Calculated properties

Formula, Symmetry, Case, Method, Remark, Result, measured
γ′-trinickel aluminide, Pm-3m, -, rev-vdW-DF2, -, vL 6.39 km/s; speed of sound (shear) 3.44 km/s; θ_Debye 503 K, Debye temperature = 360 K (X-ray diffraction)
bcc molybdenum, -, -, vdW-DF3-opt2, -, second-order elastic constant C33 481 GPa; second-order elastic constant C44 104 GPa; second-order elastic constant C66 104 GPa, "C44 = 106.8 GPa (bcc, single crystal, 298 K, adiabatic)"
C14 GdRu2, -, -, vdW-DF-cx, -, spin magnetic moment of Gd 6.97 μB; spin magnetic moment of Ru 0.13 μB, -
chromium(III) fluoride, R-3c, -, r2SCAN+rVV10, in its own antiferromagnetic order, net magnetic moment μ 0.00 Bohr magnetons per atom, -
antifluorite magnesium silicide, -, single point on the r2SCAN geometry, QSGW with the vertex, -, theoretical lowest direct bandgap 2.47 eV, "smallest direct gap = 2.27 eV (antifluorite, E0 transition at k = 0, tentative assignment, electroreflectance)"
B1 chromium nitride, -, -, HSE06+D3, without LO-TO splitting, ω_max(Γ) 444 cm-1, "CrN (Fm-3m): highest zone-centre phonon = 403 cm⁻¹ (film, 300 K, far-infrared ellipsometry)"
barium ruthenium oxide (Ba4Ru3O10), Cmce, -, SCAN, in its own antiferromagnetic order, net magnetic moment μ 0.00 Bohr magnetons per atom, -
Co-Ti-Ga compound Co2TiGa, Fm-3m, -, BLYP, -, net magnetic moment μ 0.25 Bohr magnetons per atom, saturation moment per atom = 0.2 μB (L2_1)
eta-TiNi3, P63/mmc, -, r2SCAN+D3, -, unit-cell parameter a 5.024 Å; lattice parameter c 8.191 Å, "a = 5.09, c = 8.29 Å (DO24)"
CrOCl, Pmmn, -, r²SCAN, -, unit-cell parameter a 3.195 Å; lattice parameter c 8.052 Å, a = 3.179 Å (on the paper's own axes)
tetrahedrite Cu12Sb4S13, -, single point on the r2SCAN geometry, TASK, -, theoretical energy gap 0.00 eV, -
Cs2Ba3(P2O7)2, P212121, -, r2SCAN+D3, -, V/N 17.5 Å³/atom, "volume = 17.60 Å³/atom (296 K, diffraction)"
cesium silver telluride (CsAg5Te3), P42/mnm, -, vdW-DF-cx, -, V/N 26.3 Å³/atom, volume = 27.51 Å³/atom (diffraction)
thallium lead telluride (Tl4PbTe3), I4/mcm, -, r²SCAN, -, V/N 33.4 Å³/atom, volume = 31.96 Å³/atom (diffraction)
AgAuTe4, P2/c, -, r2SCAN+D3, without LO-TO splitting, ω_max(Γ) 173 cm-1, "highest zone-centre phonon = 158 cm⁻¹ (300 K, polarized Raman)"
hedenbergite (CaFeSi2O6), -, -, PBEsol, "of the electrons alone, at long wavelengths", refractive index n 2.24; double refraction 0.676, "refractive index = 1.74 (hedenbergite, at 589 nm, mean refractive index), size of the birefringence = 0.027 (hedenbergite, at 589 nm)"